Computed values

| formula | space group | case | method | remark | result | lab value |
|---|---|---|---|---|---|---|
| AgCdZr | P63/mmc | - | HSE06 hybrid DFT | - | calculated band gap 0.00 eV | - |
| LaY17Ir6O36 | P1 | - | r2SCANh | - | calculated band gap 3.49 eV | - |
| CuSn2As3 | Cc | (11-1) surface | r2SCAN meta-GGA | - | surface energy per unit area 0.60 J/m2 | - |
| O4ScV2 | I41/amd | - | r2SCAN meta-GGA | - | bulk modulus 189 GPa | - |
| EuZnSn3 | I4mm | - | r2SCAN+rVV10 | - | total magnetic moment per atom 0.00 μ_B/atom | - |
| Ba2Lu2O5 | Ima2 | - | r2SCAN+rVV10 | - | total magnetic moment per atom 0.00 μ_B/atom | - |
| cristobalite-type AsBO4 (100) surface | I-4 | - | band alignment in G0W0 (on r2SCAN's bands) | - | IP (G0W0) 12.19 eV; E_vac − E_CBM (G0W0, most stable face) 3.89 eV | - |
| Ca35N12RuTe18 | P1 | - | r2SCAN+rVV10 | - | bulk modulus 50 GPa | - |
| K3N3Re | P21/c | - | r2SCAN meta-GGA | - | calculated density 4.18 g/cm^3; energy relative to competing phases -38 meV atom⁻¹; atomization energy per atom 3.96 eV/atom | - |
| Zr15N16 | P-1 | - | DFT (PBEsol) | - | G-modulus 158 GPa; E 392 GPa | - |
| Be2F8PbTl2 | R-3m | - | r2SCAN+rVV10 | - | atomic volume 14.4 Å³ per atom | - |
| Cu2ZnSiTe2S2 | Fmm2 | - | HSE06 hybrid DFT | - | calculated band gap 0.96 eV | - |
| BaY2S4 | Pnma | - | DD-RSH-CAM with spin-orbit coupling | - | calculated band gap 3.19 eV | - |
| Ba2KO | Cmme | - | r2SCAN+rVV10 | - | G-modulus 3 GPa; E 9 GPa | - |
| CuGeInS4 | I-4 | - | HSE06+D3 | - | E_form -0.53 eV/atom | - |
| Ga4Lu3Ni2 (12-31) surface | P-6 | spin polarization neglected | r2SCAN meta-GGA | - | surface energy per unit area 1.52 J/m2 | - |
| Ti5Nb2O14 | Cmmm | neutral O vacancy, O-rich | r2SCAN meta-GGA | - | E_f 5.55 eV | - |
| CuMoTi2 | P4/mmm | - | r2SCAN meta-GGA | - | calculated density 7.03 g/cm^3; energy relative to competing phases 8 meV atom⁻¹; atomization energy per atom 4.85 eV/atom; N(E_F) 0.91 per eV per atom | - |
| NTi3Zn (011) surface | Cmcm | - | r2SCAN meta-GGA | - | vacuum work function 3.81 eV | - |
| PdSe3Si | C2/m | As at an interstitial site | the study of a defect (r2SCAN+rVV10, against HSE06's band edges) | - | defect formation energy (DFE) with E_F at the center of the band gap, under defect-favoring growth conditions 2.53 eV; formation energy of the interstitial with the Fermi level at midgap, referenced to the pure element 2.10 eV | - |
| MgO6Sr2Te | C2/m | - | a hybrid's calculation of manganese's light (HSE06 ΔSCF on r2SCAN+U's structure, scaled to measurement) | - | luminescence energy of divalent manganese 1.999 eV | - |
| wurtzite CdS | P63mc | - | r2SCAN+rVV10 | - | total magnetic moment per atom 0.00 μ_B/atom | - |
| Ag4Li9 | Fmm2 | - | r2SCAN meta-GGA | −0.50 eV on another face | DFT-r2SCAN adsorption energy of atomic hydrogen -0.77 eV | - |
| Co4GeMn3 | Im-3m | - | r2SCAN meta-GGA | - | total magnetic moment per atom 1.63 μ_B/atom | - |
| Cu2MgSiSe4 | Pmn21 | neutral Cu vacancy, Cu-rich | r2SCAN meta-GGA | - | E_f 0.18 eV | - |
| TlNdTe2 | R-3m | - | r2SCAN+rVV10 | - | calculated density 6.99 g/cm^3; energy relative to competing phases -29 meV atom⁻¹ | density 6.9 g/cm³ (α-NaFeO2 type, X-ray density) |
| ecandrewsite (O3TiZn) | - | - | r2SCAN meta-GGA | - | ε_elec from r2SCAN 5.27 | - |
| FeSi11Y20 | Amm2 | - | r2SCAN meta-GGA | - | total magnetic moment per atom 0.00 μ_B/atom | - |
| MnNi2 | I41/amd | - | r2SCAN, by a search for non-collinear orders | - | total magnetization from a noncollinear calculation 2.65 μB per formula unit | - |
| N4Nb2Sm | Pnma | - | r2SCAN meta-GGA | - | G-modulus 123 GPa; E 312 GPa | - |
| NiTe | R-3m | - | r2SCAN+rVV10 | - | atomic volume 21.0 Å³ per atom | NiTe (P63/mmc): volume 18.15 Å³/atom (diffraction) |
| Ga15Ge4MoSb8Te4 | P1 | - | r2SCAN+rVV10 | - | G-modulus 25 GPa; E 64 GPa | - |